DFT results

Q: What does DFT-r2SCAN give for NaPbVO4 (No. 2)?
A: The calculated density is 5.61 g/cm³, the E_hull (compound itself excluded from the hull) is -2 meV atom⁻¹ and the atomization energy per atom is 5.04 eV/atom.

Task: estimate the r²SCAN+rVV10 result for CsKI3 (No. 139).
Answer: net magnetization 0.00 μ_B/atom

Q: What does DFT-r2SCAN give for Mg3ZnO4 (No. 13)?
A: The computed minimum direct band gap is 4.29 eV.

Task: estimate the DFT-r2SCAN result for LiGdF4 (No. 88).
Answer: net magnetization 0.00 μ_B/atom

Q: What does r²SCAN+U give for CsCrICl2 (P42/mcm)?
A: The enthalpy of formation is -1.48 eV/atom.

Task: estimate the DFT-r2SCAN result for ThMgGa (No. 139).
Answer: V/N 24.4 Å³/atom

Q: What does DFT-r2SCAN give for CsTl2F3 (No. 164)?
A: The enthalpy of formation is -2.16 eV/atom.

Q: What does DFT-HSE06 give for BeF2 (No. 169)?
A: The computed band gap is 10.38 eV.

Task: estimate the DFT-HSE06 result for Cs3Mg2F7 (I4/mmm).
Answer: computed band gap 8.60 eV

Q: What does DFT-r2SCAN give for NiPt2Zn (No. 139)?
A: The enthalpy of formation is -0.38 eV/atom.

Task: estimate the DFT-r2SCAN result for Cr3BC (No. 63).
Answer: G 168 GPa and Young modulus 397 GPa

Q: What does DFT-r2SCAN give for CaIr2P2 (No. 154)?
A: The V/N is 17.8 Å³/atom.
In the lab, it shows a volume of 17.74 Å³/atom (diffraction).